DFT results

r²SCAN run on Y4MnGa12 [Im-3m] finished: mass per unit volume = 6.57 g/cc, energy above the lowest-energy combination of other phases = 18 meV per atom, atomisation energy per atom = 3.73 eV per atom, total DOS at the Fermi energy = 0.26 per eV per atom
r²SCAN run on NaSbF₆ (sodium hexafluoroantimonate(V)) [Fm3̄m, cubic], (210) surface (remark: perhaps lowered by a distortion) finished: surface formation energy = 0.18 J/m2
r²SCAN+U+rVV10 run on Cu₇V₆O₁₉ [P1̄, triclinic] finished: modulus of rigidity (G) = 33 GPa, modulus of elasticity = 91 GPa
r²SCAN run on Sc₅As₄Te [P6₃/mmc, hexagonal] finished: bulk modulus B = 87 GPa
r²SCAN run on K₃NaFe₂O₈ [P3̄m1, trigonal] finished: formation enthalpy = -1.55 eV per atom
r²SCAN run on FeGe (iron germanide) [P4/mmm, tetragonal] finished: atomic volume = 12.6 A^3/atom; vs observed: FeGe (P213): volume 12.89 Å³/atom (diffraction)
r²SCAN run on Mg₂Al₂Se₃S₂ [P3̄m1, trigonal] finished: modulus of rigidity (G) = 18 GPa, modulus of elasticity = 45 GPa
r²SCAN run on Sc6Ni2Pd [Immm] finished: mass per unit volume = 4.73 g/cc, energy above the lowest-energy combination of other phases = 21 meV per atom, atomisation energy per atom = 4.59 eV per atom, total DOS at the Fermi energy = 0.90 per eV per atom
r²SCAN run on Ti₂Pd₂Au (001) [Cmcm, orthorhombic] finished: E_vac − E_F = 4.41 eV
r²SCAN+U run on FeTa₂S₆ [P1, triclinic] finished: bulk modulus B = 29 GPa
HSE run on cubic Rb₂KInF₆ finished: calculated minimum vertical gap between the valence and conduction bands = 7.78 eV
r²SCAN+U run on Li4Mo3O8 [C2] finished: bulk modulus B = 76 GPa
r²SCAN+rVV10 run on Cu₂MgSiSeS₃ [Cm, monoclinic] finished: calculated minimum vertical gap between the valence and conduction bands = 1.90 eV
r²SCAN run on FeCo₅Ge₃ [P6₃/mcm, hexagonal] finished: modulus of rigidity (G) = 58 GPa, modulus of elasticity = 157 GPa
r²SCAN run on CaCu₆As₄ (103) [I4/mmm, tetragonal] finished: surface formation energy = 0.61 J/m2
GGA-PBEsol run on Sr₆Ni [Cmcm, orthorhombic] finished: modulus of rigidity (G) = 9 GPa, modulus of elasticity = 21 GPa